Simulation summary

lead tin telluride Pb4Sn3Te7 (P-1, No. 2) by HSE06 => computed largest eigenvalue gap in the neighborhood of the Fermi level 0.504 eV, computed gap between the highest occupied and lowest unoccupied levels 0.504 eV
Sc2Sb2S3Se3 (R3m, No. 160) by HSE06+D3(BJ) => computed largest eigenvalue gap in the neighborhood of the Fermi level 1.598 eV, computed gap between the highest occupied and lowest unoccupied levels 1.598 eV
AlSCl (C2/m, No. 12) by HSE06+D3(BJ) => computed largest eigenvalue gap in the neighborhood of the Fermi level 4.928 eV, computed gap between the highest occupied and lowest unoccupied levels 4.928 eV
yttrium scandium indium nitride Y2Sc5InN8 (R3m, No. 160), P incorporated on the N sublattice (P_N) (site 3 of 8), 1 in 24 by r²SCAN => computed largest eigenvalue gap in the neighborhood of the Fermi level 0.301 eV, computed gap between the highest occupied and lowest unoccupied levels 0.301 eV
AuAgF6 (P312), S substituting for F, 1 in 18 by RS-DDH => computed largest eigenvalue gap in the neighborhood of the Fermi level 2.210 eV, computed gap between the highest occupied and lowest unoccupied levels 2.210 eV, net μ_spin per cell 1 μB, highest spin moment of any atom 0.590 μB
Mg2SnSiN4 (P21), As substituting for N (site 4 of 4), 1 in 16 by DD-r2SCANH => computed largest eigenvalue gap in the neighborhood of the Fermi level 3.363 eV, computed gap between the highest occupied and lowest unoccupied levels 3.363 eV
indium gallium aluminum antimonide In2Ga3Al3Sb8 (P1, No. 1) by TM => computed largest eigenvalue gap in the neighborhood of the Fermi level 0.332 eV, computed gap between the highest occupied and lowest unoccupied levels 0.332 eV
tetragonal PbTiO3, H incorporated on the O sublattice (H_O) (1-fold site), 1 in 18 by HSE06 (remark: doubtful: it relaxed to a cell whose proportions differ from the given one's by over 8%) => computed largest eigenvalue gap in the neighborhood of the Fermi level 1.665 eV, computed gap between the highest occupied and lowest unoccupied levels 1.665 eV, net μ_spin per cell 1 μB, highest spin moment of any atom 0.704 μB
strontium tin oxide Sr2SnO4 (P42/ncm, No. 138) by SCAN0 => computed largest eigenvalue gap in the neighborhood of the Fermi level 5.705 eV, computed gap between the highest occupied and lowest unoccupied levels 5.705 eV [experimental value: Sr2SnO4 (Cmce): optical gap 4.6 eV (roughly, at an unstated temperature, by optical absorption)]
B1 PbSe by LDA => computed largest eigenvalue gap in the neighborhood of the Fermi level 0.355 eV, computed gap between the highest occupied and lowest unoccupied levels 0.355 eV [experimental value: band gap 0.28 eV (cubic)]
GeS2 (I-42d, No. 122), Bi incorporated on the S sublattice (Bi_S), 1 in 20 by PBEsol (remark: doubtful) => computed largest eigenvalue gap in the neighborhood of the Fermi level 0.559 eV [experimental value: undoped GeS2 (phase not stated): band gap 3.4 eV]
yttrium scandium oxide Y3ScO6 (R-3, No. 148), S incorporated on the O sublattice (S_O) (site 2 of 2), 1 in 24 by PBEsol => computed largest eigenvalue gap in the neighborhood of the Fermi level 3.955 eV, computed gap between the highest occupied and lowest unoccupied levels 3.955 eV
wurtzite GaP, Bi incorporated on the Ga sublattice (Bi_Ga), 4.17% Bi by r2SCANh => computed largest eigenvalue gap in the neighborhood of the Fermi level 1.391 eV, computed gap between the highest occupied and lowest unoccupied levels 1.391 eV [experimental value: GaP (P63mc): band gap 2.19 eV (nanostructure, film, 10 K, photoluminescence excitation)]
indium gallium aluminum phosphide InGa2Al3P6 (P-4m2, No. 115), neutral Ga antisite on the Al site (Ga_Al) (site 1 of 2), 24-atom cell by HSE06 => computed largest eigenvalue gap in the neighborhood of the Fermi level 2.258 eV, computed gap between the highest occupied and lowest unoccupied levels 2.258 eV
ZnWO4 (P2/c), B substituting for Zn, 1 in 4 by r²SCAN (remark: doubtful) => computed largest eigenvalue gap in the neighborhood of the Fermi level 1.872 eV
SnSb2Te4 (R-3m), Cd substituting for Sn, 1 in 4 by r2SCAN+rVV10 => computed largest eigenvalue gap in the neighborhood of the Fermi level 0.402 eV, computed gap between the highest occupied and lowest unoccupied levels 0.402 eV
zinc-blende CdSe, Te incorporated on the Cd sublattice (Te_Cd), 25% Te by HSEsol => computed largest eigenvalue gap in the neighborhood of the Fermi level 1.172 eV, computed gap between the highest occupied and lowest unoccupied levels 1.172 eV [experimental value: undoped CdSe (zincblende, F-43m): band gap 1.67 eV]
strontium calcium mercury phosphide SrCaHgP2 (Cmc21, No. 36) by HISS => computed largest eigenvalue gap in the neighborhood of the Fermi level 1.468 eV, computed gap between the highest occupied and lowest unoccupied levels 1.468 eV
InGa2N3 (Pmn21), Cd substituting for In, 1 in 4 by BEEF-vdW (remark: doubtful: the moment doesn't fit the electron count, so bands are partly filled on this k-mesh) => computed largest eigenvalue gap in the neighborhood of the Fermi level 0.228 eV, computed gap between the highest occupied and lowest unoccupied levels 0.000 eV
Sn2Si5CGe6 (P1, No. 1), neutral Sn vacancy defect (Vac_Sn), 42-atom cell by HSE06 => computed largest eigenvalue gap in the neighborhood of the Fermi level 0.469 eV, computed gap between the highest occupied and lowest unoccupied levels 0.000 eV
rhombohedral LiNbO3 (R3c, No. 161), Sn incorporated on the Li sublattice (Sn_Li), 1 in 8 by vdW-DF-cx => computed largest eigenvalue gap in the neighborhood of the Fermi level 1.619 eV, computed gap between the highest occupied and lowest unoccupied levels 0.000 eV [experimental value: undoped LiNbO3 (R3c): band gap 4.0 eV (approximate)]
Sn2Ge3Si7 (Pm) by HSE06 => computed largest eigenvalue gap in the neighborhood of the Fermi level 0.923 eV, computed gap between the highest occupied and lowest unoccupied levels 0.923 eV
CaAgAsO4 (Cmcm, No. 63), neutral O vacancy defect (Vac_O) (site 2 of 2), 28-atom cell by HSE06 => computed largest eigenvalue gap in the neighborhood of the Fermi level 3.338 eV, computed gap between the highest occupied and lowest unoccupied levels 3.338 eV
NaPSe3 (P-1, No. 2), neutral Na vacancy defect (Vac_Na), 30-atom cell by PBEsol => computed largest eigenvalue gap in the neighborhood of the Fermi level 1.008 eV, computed gap between the highest occupied and lowest unoccupied levels 0.000 eV